Experiment gives Mo4Y2O15 (P21/c) a = 6.811, b = 9.583, c = 10.512 Å (monoclinic, single crystal, 293 K, single-crystal X-ray diffraction, on the paper's own axes).
Task: estimate the r²SCAN+D3 result for Mo4Y2O15 (space group P21/c) (remark: D3 may have made this false).
Answer: cell length a 6.763 angstrom, lattice constant b 9.588 angstrom, lattice parameter c 10.507 angstrom and β 105.56 degrees

Experiment gives Co3S4 (Fd-3m) a = 9.401 Å (linnaeite, spinel type, 298 K, X-ray diffraction).
Task: estimate the DFT-HSE06 result for Co3S4 (space group Fd-3m).
Answer: cell length a 9.554 angstrom

Q: What does vdW-DF2 give for Li3NiCoMnO6 (space group C2)?
A: The cell length a is 5.099 angstrom, the lattice constant b is 8.829 angstrom, the lattice parameter c is 5.105 angstrom and the β is 109.56 degrees.

As measured, ZnY2BaO5 (Pnma) has a = 12.324, b = 5.706, c = 7.068 Å (diffraction, on the paper's own axes).
Q: What does revPBE give for ZnY2BaO5 (space group Pnma)?
A: The cell length a is 12.492 angstrom, the lattice constant b is 5.785 angstrom and the lattice parameter c is 7.200 angstrom.

Experiment gives CoP (Pnma) a = 5.08, b = 3.28, c = 5.59 Å (powder X-ray diffraction, on the paper's own axes).
Q: What does PBE+D3 give for CoP (space group Pnma)?
A: The cell length a is 5.010 angstrom, the lattice constant b is 3.227 angstrom and the lattice parameter c is 5.477 angstrom.

When BN (F-43m) is measured, a = 3.62 Å (zincblende, 298 K).
Task: estimate the B3LYP result for cubic BN.
Answer: cell length a 3.617 angstrom

In the lab, LiInTe2 (I-42d) shows a = 6.419, c = 12.486 Å (tetragonal).
Q: What does rev-vdW-DF2 give for chalcopyrite LiInTe2 (space group I-42d)?
A: The cell length a is 6.488 angstrom and the lattice parameter c is 12.723 angstrom.

Q: What does AM05 give for SnGaKSe4 (space group I222)?
A: The cell length a is 6.446 angstrom, the lattice constant b is 8.459 angstrom and the lattice parameter c is 8.422 angstrom.

Experiment gives MoF5 (C2/m) a = 9.65, b = 14.245, c = 5.31 Å (293 K, powder XRD, on the paper's own axes).
Q: What does revPBE give for MoF5 (space group C2/m) (remark: it relaxed far from the starting structure)?
A: The cell length a is 11.861 angstrom, the lattice constant b is 15.582 angstrom, the lattice parameter c is 6.889 angstrom and the β is 80.39 degrees.

Q: What does B3LYP give for jadarite (LiNaHSiB3O8)?
A: The cell length a is 6.826 angstrom, the lattice constant b is 13.896 angstrom, the lattice parameter c is 7.786 angstrom and the β is 124.45 degrees.

Experiment gives Cu3NbS4 (P-43m) a = 5.501 Å (powder XRD).
Q: What does DFT-PBE give for sulvanite Cu3NbS4 (space group P-43m)?
A: The cell length a is 5.541 angstrom.

Task: estimate the BEEF-vdW result for PdCs2Se8 (space group I41/acd).
Answer: cell length a 15.511 angstrom and lattice parameter c 13.565 angstrom

Task: estimate the optB88-vdW result for BaKB5O9 (space group P21/c).
Answer: cell length a 6.710 angstrom, lattice constant b 14.485 angstrom, lattice parameter c 8.393 angstrom and β 104.80 degrees

As measured, Ti5Ge3 (P63/mcm) has a = 7.56, c = 5.23 Å (D8_8).
Task: estimate the optB88-vdW result for Ti5Ge3 (space group P63/mcm).
Answer: cell length a 7.566 angstrom and lattice parameter c 5.202 angstrom

As measured, SrFe12O19 (P63/mmc) has a = 5.864, c = 23.03 Å (M-type hexagonal ferrite).
Q: What does r²SCAN0 give for SrFe12O19 (space group P63/mmc)?
A: The cell length a is 5.861 angstrom and the lattice parameter c is 22.896 angstrom.

As measured, Cs2CuNbSe4 (Fddd) has a = 5.804, b = 14.486, c = 25.418 Å (293 K, X-ray diffraction, on the paper's own axes).
Q: What does r²SCAN+rVV10 give for Cs2CuNbSe4 (space group Fddd)?
A: The cell length a is 5.773 angstrom, the lattice constant b is 14.454 angstrom and the lattice parameter c is 25.259 angstrom.